DFT results

Crystal, Symmetry, System, Theory, Result, experiment
Ba2Ta2O7, C2/m, -, HSE03+SOC, calculated direct band gap 5.825 eV, -
magnesium metasilicate, R32, P = 6 GPa, GW (G0W0 from r2SCAN), calculated direct band gap 8.878 eV, "MgSiO3 (enstatite, Pbca) at ambient pressure: band gap 8.8 eV (300 K, normal-incidence specular reflectance)"
NaCdP, P6_3/mmc, -, HSE, calculated direct band gap 0.976 eV, -
CaB2GeO6, R-3, -, GGA-PBEsol, calculated direct band gap 4.883 eV, -
Ag2Bi2S3Se, C2, in the Ag2Tl2S3Se lattice, GGA-PBEsol, calculated direct band gap 0.371 eV, -
Na4AgI5, Immm, -, GW (G0W0 from r2SCAN), calculated direct band gap 4.331 eV, -
Ti3GeO8, Pmmm, -, evGW@r2SCAN, calculated direct band gap 3.759 eV, -
FrLiS, Cmcm, -, r2SCAN+rVV10, calculated direct band gap 2.296 eV, -
ordered Sr0.8Ba0.2Te, I4/mmm, -, mBEEF, calculated direct band gap 2.431 eV, -
Y2ScInN4, P4mm, (001) plane strained biaxially by -2%, SCAN0, calculated direct band gap 2.448 eV, -
Al3BP4, R3m, on the lattice of Al3BAs4, HSE, calculated direct band gap 1.595 eV, -
Ca3AsIBr2, P4/mmm, -, HSE, calculated direct band gap 2.245 eV, -
Sr2AuP, R3m, -, GW (G0W0 from r2SCAN), calculated direct band gap 1.207 eV, -
Ga3Al2P2Sb3, R3m, -, HSE, calculated direct band gap 0.852 eV; m_h* (harmonic average over directions) 0.170 m_e, -
AuBO2, Cc, in the AgBO2 lattice, evGW0@r2SCAN, calculated direct band gap 2.315 eV, -
GaAlO3, R3m, at 0.5 GPa, M06-2X, calculated direct band gap 7.433 eV, "GaAlO3 (alloy, R-3c): band gap 6.45 eV (film, XPS energy-loss onset)"